InAlN2 (space group R3m) by r2SCAN meta-GGA (remark: doubtful: it includes the strain energy of another functional's geometry) → formation energy per atom -0.7 eV/atom
Mg3Zn3STe5 (space group P3m1) by HSE06 hybrid DFT → calculated energy gap 2.2 eV
MoW2Ta2N5 (space group C2, #5), at 4 GPa by DFT (PBEsol) → volume 10 Å³ per atom
CrTaN2 (space group Cm) by HSE03 (remark: not the ground state) → highest spin moment of any atom 2.690 Bohr magnetons
GaIn2Sb2As (space group Imm2, #44) by DFT (PBEsol) → formation energy per atom -0.1 eV/atom
Sn3Si5 (space group Cmm2, #35) by r2SCAN meta-GGA → formation energy per atom 0.2 eV/atom
SnY2SiO7 (space group Cm, #8), fixed Y2GeSiO7 cell by r2SCAN+rVV10 → harmonic average of the effective mass of holes over crystal directions 3.912 m_e
Sn2GeSi2 (space group Imm2, #44) by r2SCAN+rVV10 → volume 26 Å³ per atom
AgAsSe2 (space group R-3m) by r2SCAN+D3(BJ) (remark: doubtful: the gap is so narrow that the bands may be crossed or inverted) → calculated Eg^dir 0.959 eV; vs measured: AgAsSe2 (rocksalt (B1), Fm-3m): band gap = 0.9 eV
rock-salt LiH, +2% isotropic strain within the (001) plane by rev-vdW-DF2 → volume 8 Å³ per atom; vs measured: unstrained LiH (Fm-3m): volume = 8.16 Å³/atom (diffraction)
TiNiAl (space group Amm2) by SCAN (remark: doubtful: it includes the strain energy of another functional's geometry) → formation energy per atom -0.6 eV/atom
Mo3HfN4 (space group P2/m, #10) by BLYP → formation energy per atom -0.8 eV/atom
MoHfSe4 (space group P-4m2, #115) by TPSS → highest spin moment of any atom 1.750 Bohr magnetons
Pt3Al (space group Pm-3m) by DFT (PBE) → electronic DOS in a window of about ±0.2 eV centered on the Fermi energy 0.713 states/eV per atom, average vF 3.747 10⁵ m/s, isotropic shear modulus μ (Hill approximation) 90.36 GPa, E_VRH 238.8 GPa, single-crystal elastic constant C11 311.6 GPa, single-crystal elastic constant C12 177.9 GPa
In2O3 (space group C2/m, #12) by DFT (PBE) (remark: doubtful: it includes the strain energy of another functional's geometry) → formation energy per atom -1.5 eV/atom; vs measured: In2O3 (Ia-3): formation enthalpy = -931.6 kJ/mol, or -1.931 eV/atom (298 K)
Al2Ga2GeO8 (space group C2/m, #12) by DFT (PBEsol) → electron band mass 0.34 m_e